monoclinic SnPbSi₂CGe₃ [Pm, No. 6] by r²SCAN -> volume per atom 22.2 A^3/atom
marcasite-type iron diselenide by PET-OMat-S (machine-learned potential) -> volume per atom 16.6 A^3/atom; vs experiment: volume = 16.58 Å³/atom (diffraction)